First-principles data

Compound  Space group  Theory  Average volume per atom [Å3/atom]  experimental value
beta-MgAgSb  P4/nmm  r2SCAN  22.2  MgAgSb (I-4c2): volume 22.27 Å³/atom (diffraction)